| Compound | Symmetry | Functional | Compression modulus [GPa] | experiment |
|---|---|---|---|---|
| Bi24NbAs7S48 | P1 | r²SCAN+rVV10 | 27 | - |
| Cd1 Li2 Sb1 | Fm-3m, #225 | r²SCAN+rVV10 | 41 | - |
| As1 Cu2 | P4/nmm, #129 | r²SCAN | 120 | - |
| Bi1 Mg1 Sc1 Se4 | P2/m, #10 | r²SCAN+rVV10 | 54 | - |
| O3 Pb2 | P21/c, #14 | r²SCAN | 78 | - |
| Au1 Li2 Sn1 | F-43m, #216 | r²SCAN | 65 | - |
| Al1 Pt7 | Fm-3m, #225 | r²SCAN | 258 | - |
| Ca4 Fe9 O17 | P1, #1 | r²SCAN+U | 145 | - |
| As2 Cr3 O2 Sr2 | I4/mmm, #139 | r²SCAN | 76 | - |
| Al1 Cd1 S1 Sb1 | Pna21, #33 | r²SCAN | 54 | - |
| Ca8Y7Bi8GaSe32 | Cm | r²SCAN | 39 | - |
| Sb3 Te2 | P-3m1, #164 | r²SCAN | 26 | - |
| Hf5O2N5 | C2/m | LDA | 271 | - |
| Ho1 K1 Te2 | R-3m, #166 | r²SCAN+rVV10 | 33 | - |
| Sn3 Ti5 | P63/mcm, #193 | LDA | 124 | - |
| cubic double perovskite Ba2MgWO6 | - | r²SCAN | 136 | bulk modulus 137 GPa (powder, high-pressure equation of state) |
| PrZn11 | I41/amd | r²SCAN | 94 | - |
| N2 Nb1 Rb1 | Pbca, #61 | r²SCAN | 51 | - |
| In17WMo3O36 | P1 | r²SCAN | 169 | - |
| Ge2 In1 O7 Tb1 | C2/c, #15 | r²SCAN | 139 | - |
| Se1 Si2 | Cmcm, #63 | r²SCAN+rVV10 | 40 | - |
| Hg1 Mn16 Rh15 Si16 | Cm, #8 | r²SCAN | 151 | - |
| KBiSe2 | R-3m | r²SCAN+rVV10 | 38 | - |
| Ga1 Sr1 Zn3 | I4mm, #107 | PBEsol | 60 | - |